Ag₅CuSn₂ intermetallic (Pmm2), under uniaxial strain of +1% in the [010] direction, other dimensions fixed by r2SCAN → electronic DOS in a window of about ±0.2 eV centered on the Fermi energy 0.262 states/eV per atom, strain-induced change in total energy 0.622 meV per atom, applied uniaxial stress (σ > 0 for tension) 1.223 GPa
manganese telluride (MnTe) (Cmcm), [010] axis strained uniaxially by -2% by PBEsol → mean atomic volume 21 Å^3/atom; vs expt.: unstrained MnTe (P63/mmc): volume = 24.89 Å³/atom (diffraction)
cobalt zirconium silicide (Co₂ZrSi₆) (P3̄m1), biaxially strained by +2% in the (112̄0) plane by PBEsol → theoretical energy band gap 0.0 eV
Au₂CuIn₃Sn₆ intermetallic (Cm) by MACE-MPA-0 (machine-learned potential) → Voigt–Reuss–Hill shear modulus 6.61 GPa, modulus of elasticity (Hill average) 18.92 GPa
In2AlP3 (I-4m2) by GW (G0W0 from PBE) → theoretical energy band gap 2.0 eV
Pb2ZrHfO6 (Amm2) by PBE → mean atomic volume 15 Å^3/atom
silver tantalum oxide (AgTaO₃) (R3̄c) by r2SCAN → mean atomic volume 12 Å^3/atom; vs expt.: AgTaO3 (R3c): volume = 12.10 Å³/atom (diffraction)
CrFeGa2 (P4/mmm), +0.8% uniaxial strain along [110] by MACE-MPA-0 (machine-learned potential) → strain-induced change in total energy 0.384 meV per atom, applied uniaxial stress (σ > 0 for tension) 1.134 GPa
Pt₆GeSi₂ (P6̄2m), biaxially strained by -1% in the (0001) plane by PBE → mean atomic volume 15 Å^3/atom
indium gallium arsenide (InGaAs₂) (R3̄m), biaxially strained by -1.6% in the (0001) plane by PBE → theoretical energy band gap 0.0 eV; vs expt.: Ga0.5In0.5As (alloy, F-43m): band gap = 0.72 eV (polycrystal, 300 K, direct, n = 5e16 to 2.5e18 cm-3, photoconductivity)
HfSi₂O₆ (C2), using the TiSi₂O₆ cell parameters by PBE (remark: doubtful) → hole effective mass (harmonic mean over directions) 2.086 m_e
A15 Nb₃Ga, [001] axis strained uniaxially by -3% by PBE → mean atomic volume 17 Å^3/atom; vs expt.: unstrained Nb3Ga (Pm-3n): volume = 17.21 Å³/atom (diffraction)
hafnium oxide (HfO₂) (P4₂/nmc) by PBEsol → bulk modulus B 207 GPa; vs expt.: HfO2 (PbCl2 type, Pnma): bulk modulus = 340 GPa
delafossite ScCuO₂ (R3̄m), applied [112̄0]–[11̄00] shear of +0.75% by HSE06+D3(BJ)-ATM → theoretical E_g (direct) 3.644 eV; vs expt.: unstrained ScCuO2 (3-layer polytype, R-3m): optical gap = 3.88 eV (powder, UV-vis absorption spectra)
potassium lead tin iodide (K₂PbSnI₆) (P4/mmm) by PBE → formation enthalpy -1.0 eV per atom
Al₂PAs (R3m), biaxially strained by -0.5% in the (0001) plane by PBEsol → a-axis lattice constant 3.922 Å, unit-cell edge length c 19.37 Å, theoretical density 3.087 g/cm³, mean nearest-neighbour distance 2.389 Å, shortest As–neighbor distance in the first coordination shell 2.426 Å, d_max from As to its first coordination shell 2.455 Å